Compound, Space group, Case, experimental value, Theory, Remark, Result
Se1 Zn1, -, on the r2SCAN structure, refractive index = 2.66 (wavelength given as 500-600 nm), GGA-PBEsol, "on the structure from r²SCAN, of the electrons alone, at long wavelengths", refractive index 2.74; birefringence 0.000
sillenite Bi12SiO20, -, on the r2SCAN structure, -, G0W0 from r²SCAN, -, calculated least direct gap 4.14 eV
siderite (FeCO3), R-3c, -, "bulk modulus = 123.7 GPa (siderite, isotropic polycrystal average)", r²SCAN, -, bulk modulus 125 GPa
D024 TiPd3, P63/mmc, -, TiPd3 (Pm-3m): volume = 13.94 Å³/atom (diffraction), r²SCAN, -, volume 15 Å³/atom
melilite-type Sr2CdGe2OS6, -, on the r2SCAN structure, "band gap = 3.13 eV (powder, 295 K, diffuse reflectance)", evGW0, -, calculated least direct gap 4.63 eV
Ga4 Ge1 Pb4 S12, P-421c, -, "volume = 23.43 Å³/atom (293 K, diffraction)", optB86b-vdW, -, volume 24 Å³/atom
PbCl2-type SnCl2, -, on the r2SCAN+rVV10 structure, band gap = 3.9 eV, G0W0 from PBE, -, calculated least direct gap 4.76 eV
Zn2Mo3O8, P63mc, -, -, r²SCAN, -, cohesive energy 5.27 eV per atom